DFT results

We ran GGA-PBEsol on VRu2Ga [Fm-3m] and found that its V/N is 13.2 Å^3/atom.
We ran GGA-PBEsol on Al₇As₃Bi₂P₂ [R3m, no. 160] ((0001) in-plane biaxial strain of +0.8%) and found that its V/N is 24.7 Å^3/atom.
When Ga₂Pb [I4/mmm, no. 139] is calculated with r2SCAN+SOC (remark: doubtful: it relaxed to a cell whose proportions differ from the given one's by over 8%), the V/N is 22.8 Å^3/atom.
As measured, Al2O4Pb (P1) has a volume of 14.14 Å³/atom (diffraction). We ran GGA-PBEsol on Al₂O₄Pb [P2₁/m, no. 11] and found that its V/N is 11.5 Å^3/atom.
We ran LDA on AgCu3 [C2/m] (-1.2% biaxial strain in the (001) plane) and found that its V/N is 12.2 Å^3/atom.
We ran PET-OMAD-S (machine-learned potential) on AsGa₇Sb₆ [I-4m2, no. 119] and found that its V/N is 27.6 Å^3/atom.
We ran OFR2 on In₂IrSr [Cmcm, no. 63] and found that its V/N is 23.7 Å^3/atom.
When BaPd2P2 [C2/m] (at 3 GPa) is calculated with SOGGA, the V/N is 17.9 Å^3/atom.
When ordered W₀.₆Mo₀.₄N [Cm, no. 8] ((001) in-plane biaxial strain of +1%) is calculated with r²SCAN, the V/N is 10.3 Å^3/atom.
We ran MACE-MPA-0 (machine-learned potential) on Ag₆HfMg₃Ti₂ [Cmmm, no. 65] (+1% strain applied along the [100] axis) (remark: doubtful: it relaxed to a cell whose proportions differ from the given one's by over 8%) and found that its V/N is 18.4 Å^3/atom.
We ran r²SCAN on KLaO₆Ti₂ [C2/m, no. 12] and found that its V/N is 16.9 Å^3/atom.
When LaLuO₃ [P3m1, no. 156] ((11-20) in-plane biaxial strain of -1.6%) is calculated with GGA-PBEsol, the V/N is 14.1 Å^3/atom.
When CoI₃ [C2/m, no. 12] (-1.6% strain applied along the [010] axis) is calculated with r2SCAN+rVV10, the V/N is 30.8 Å^3/atom.
We ran PET-OMat-S (machine-learned potential) on FePtSe₄ [P2₁/c, no. 14] and found that its V/N is 18.2 Å^3/atom.
We ran GGA-PBEsol on C₄CrV₂Zr [R3m, no. 160] and found that its V/N is 9.5 Å^3/atom.
When AgIrO₆Pd₂ [R3, no. 146] is calculated with SevenNet-0 (machine-learned potential), the V/N is 12.1 Å^3/atom.